formula, symmetry, case, theory, remark, result, observed
orthorhombic ordered BaCd0.5Hg0.5O2, Pmn2_1, -, MACE-MPA-0 (machine-learned potential), without LO-TO splitting, maximum zone-center phonon frequency (no LO-TO splitting) 435 cm⁻¹, -
trigonal Ge4Si3C, P3m1, -, MS2, -, ΔHf 0.4 eV/atom, -
hexagonal MoSnS4, P-6m2, under uniaxial strain of +1.5% in the [0001] direction, PET-OMat-S+D3(BJ) (machine-learned potential), -, strain-induced change in total energy 0.700 meV per atom; uniaxial stress σ (positive in tension) 0.713 GPa, -
rhombohedral potassium nitrate, R3m, under uniaxial strain of +3% in the [1-100] direction, DFT (PBE), -, static dielectric constant ε0 5, "unstrained KNO3 (Pnma): static permittivity 4.37 (powder, 293 K, radio-frequency dielectric measurement)"
Ga4P3Sb, Amm2, on the lattice of In4P3Sb, GFN1-xTB (tight binding), -, arithmetic mean of the Voigt and Reuss shear moduli 25.27 GPa; Young's modulus (Voigt–Reuss–Hill average) 58.38 GPa; νH 0.155; longitudinal wave velocity of the polycrystalline aggregate 4.130 km s⁻¹; isotropic aggregate VS 2.638 km s⁻¹; Debye temperature ΘD from the average sound velocity 283.5 K, -
orthorhombic ordered HfSn0.5Si0.5O4, Cmm2, (010) plane strained biaxially by +1.5%, DFT (PBE), -, maximum distance from O to its first-shell neighbors 2.119 Å; relative change in the (010) interplanar spacing -0.658 %, -
rhombohedral ordered In0.75Al0.25P0.25As0.75, R3m, (0001) plane strained biaxially by +1.5%, PBE+D3(BJ), -, harmonic mean of the directional hole effective masses 0.080 m_e, -
tetragonal NiCoSi4, P4/mmm, (001) plane strained biaxially by -4.5%, DFT-LDA, -, density of states N(E) averaged over approximately EF ± 0.2 eV 0.168 states/eV per atom; strain-induced change in total energy 38.82 meV per atom; mean in-plane stress σ∥ (positive = tensile) -11.61 GPa, -
ReO2, P42/mnm, -, DFT (PBEsol), -, ΔHf -1.4 eV/atom, ReO2 (phase not stated): formation enthalpy -1.496 eV/atom (298 K)
monoclinic Se5Te, C2, (010) plane strained biaxially by +1.5%, SevenNet-l3i5+D3(BJ) (machine-learned potential), -, V/N 27 Å³/atom, -
tetragonal AlMn3, I4/mmm, fixed Mn3Ga cell, DFT (PBE), -, net magnetization 0.4 Bohr magnetons per atom, -
tetragonal Pd2LaP2, I4/mmm, fixed LaNi2P2 cell, revPBE, -, theoretical band-gap energy 0.0 eV, -
cubic NiPtSi, F-43m, external pressure of 15 GPa, r2SCAN meta-GGA, -, V/N 13 Å³/atom, -
orthorhombic ordered In0.5Ga0.5P, Pmn2_1, -, GFN1-xTB (tight binding), -, V/N 24 Å³/atom, -
orthorhombic AsTaTe4, Cmmm, external pressure of 0.5 GPa, DFT-LDA, -, density of states N(E) averaged over approximately EF ± 0.2 eV 0.409 states/eV per atom, -
HfNb5N6, P-31m, -, DFT (PBEsol), -, theoretical band-gap energy 0.0 eV, -
WMoSSe3, P3m1, -, PET-MAD-S 1.6+D3(BJ) (machine-learned potential), -, V/N 20 Å³/atom, -
monoclinic BaB2S4, Cc, (100) plane strained biaxially by +1.2%, RPBE, -, effective mass of electrons 1.21 m_e, -
orthorhombic Sn2In3Ag3, Pmm2, external pressure of 2 GPa, r2SCAN meta-GGA, -, lattice constant a 4.477 Å; unit-cell parameter b 6.202 Å; c 6.490 Å; calculated density 8.343 g/cc; mean nearest-neighbour (NN) spacing 2.893 Å; shortest center-to-vertex distance in the Ag coordination polyhedron 2.801 Å, -
tetragonal ordered Ba0.5Ca0.5TiO3, P4/mmm, under uniaxial strain of -1% in the [001] direction, DFT (PBEsol), -, effective mass of electrons 0.55 m_e, -
orthorhombic titanium orthosilicate, Cmmm, under uniaxial strain of +1.5% in the [001] direction, r2SCAN meta-GGA, -, "theoretical direct gap Eg,dir 1.604 eV", -
monoclinic Si2GeO6, C2, (001) plane strained biaxially by -3%, rigid-ion Morse (force field), -, strain-induced change in total energy 6.105 meV per atom; mean in-plane stress σ∥ (positive = tensile) -2.496 GPa, -
orthorhombic ordered Sr0.5Ca0.5ZrO3, Imm2, -, rigid-ion Morse (force field), -, V/N 14 Å³/atom, -
trigonal ordered In0.75Ga0.25Se0.5S0.5, P3m1, (0001) plane strained biaxially by +3%, PBE+D3(BJ), -, V/N 28 Å³/atom, -
cubic CoHf, Pm-3m, fixed TiCo cell, DFT (PBE), -, net magnetization 0.0 Bohr magnetons per atom, -
rock salt barium selenide, -, (001) plane strained biaxially by +0.8%, HSE06 hybrid DFT, -, "theoretical direct gap Eg,dir 3.215 eV", "unstrained BaSe (NaCl type, Fm-3m): smallest direct gap 3.66 eV (single crystal, 2 K, direct gap at X point)"
trigonal Ga2NP, P-3m1, external pressure of 4.5 GPa, r2SCAN meta-GGA, -, density of states N(E) averaged over approximately EF ± 0.2 eV 0.257 states/eV per atom, -
rock salt strontium telluride, -, (001) plane strained biaxially by -1.6%, DFT (PBEsol), -, theoretical band-gap energy 1.4 eV, unstrained SrTe (Fm-3m): smallest direct gap 3.6 eV (optical spectroscopy)
Mg2SnSe3, Immm, -, MACE-MPA-0+D3(BJ) (machine-learned potential), -, lowest optical phonon frequency at Γ (imaginary shown as negative) 71.65 cm⁻¹, -
trigonal Te, P3221, +0.8% uniaxial strain along [11-20], WC, -, strain-induced change in total energy 0.190 meV per atom; uniaxial stress σ (positive in tension) 0.202 GPa, -
BiNbTe4, Imma, +1% biaxial strain in the (010) plane, optB88-vdW, -, strain-induced change in total energy 0.905 meV per atom; mean in-plane stress σ∥ (positive = tensile) 0.417 GPa, -
monoclinic ordered Hf0.5Ti0.5NbSi2, Pm, -, r2SCAN meta-GGA, -, density of states N(E) averaged over approximately EF ± 0.2 eV 0.456 states/eV per atom, -